Simulation summary

We ran PET-MAD-S 1.6 (machine-learned potential) on Ga$_{3}$AlNAs$_{3}$ (Pmm2) and found that its volume is 19.5 Å³/atom.
We ran LDA on SnSi$_{5}$N$_{8}$ (Pm) and found that its volume is 11.2 Å³/atom.
We ran vdW-DF2 on the Ta-W-Ti compound TaW$_{4}$Ti (Cmm2) and found that its volume is 17.5 Å³/atom.
When indium gallium aluminum nitride (InGaAlN$_{3}$) (P3m1) is calculated with N12, the volume is 12.2 Å³/atom.
We ran HSE06+D3(BJ) on SbSeCl (C2/m) and found that its volume is 25.8 Å³/atom.
We ran AM05 on barium gallium silicide (Ba$_{2}$Ga$_{3}$Si) (P-6m2) and found that its volume is 27.2 Å³/atom.
We ran r2SCAN on copper nickel hydride (CuNiH$_{3}$) (Pm-3m) and found that its volume is 6.5 Å³/atom.
We ran PBEsol on indium gallium antimonide (In$_{6}$GaSb$_{7}$) (R3m) and found that its volume is 33.8 Å³/atom.
We ran r2SCAN on zirconium niobium carbide (ZrNb$_{5}$C$_{6}$) (P4/mmm) and found that its volume is 11.5 Å³/atom.
We ran PET-MAD-S 1.6+D3(BJ) (machine-learned potential) on AsPTe$_{3}$ (P2/m) and found that its volume is 26.8 Å³/atom.
When MoRuSi (I4mm) is calculated with r2SCAN, the volume is 13.5 Å³/atom.
When CaCd2ZnSe4 (R3m) is calculated with LDA, the volume is 27.1 Å³/atom.
We ran PBEsol on tin tantalum niobium oxide (SnTaNbO$_{6}$) (Cm) and found that its volume is 14.4 Å³/atom.
When strontium orthoplumbate (Cmce) is calculated with PBEsol, the volume is 16.0 Å³/atom. In the lab, Sr2PbO4 (Pbam) shows a volume of 15.47 Å³/atom (diffraction).
When SnSTe (F-43m) is calculated with PBEsol, the volume is 27.9 Å³/atom.
When HfTiSe2Te2 (P2/m) (+2% uniaxial strain along [010]) is calculated with optB88-vdW, the volume is 27.6 Å³/atom.
When calcium hafnium selenide (Ca$_{6}$HfSe$_{8}$) (Fm-3m) is calculated with r2SCAN, the volume is 27.2 Å³/atom.
When magnesium aluminium oxide spinel (under uniaxial strain of +2.4% in the [111] direction) is calculated with LDA, the volume is 9.4 Å³/atom. Measurements on unstrained MgAl2O4 (Fd-3m) find a volume of 9.87 Å³/atom (diffraction).
When Zn2RhCu (P4mm) is calculated with MS1, the volume is 13.0 Å³/atom.
When Sr2PdPt (R3m) is calculated with PBEsol, the volume is 32.4 Å³/atom.
When zinc-blende lanthanum mononitride is calculated with r2SCANh, the volume is 21.9 Å³/atom. As measured, LaN (Fm-3m) has a volume of 18.50 Å³/atom (diffraction).
When Sr$_{2}$TeCl$_{2}$ (P-3m1) is calculated with rVV10, the volume is 32.2 Å³/atom.
When LaSnSbSe$_{6}$ (P312) is calculated with HSE06, the volume is 29.2 Å³/atom.
When BaPtSeO$_{6}$ (P312) is calculated with PBEsol, the volume is 14.3 Å³/atom.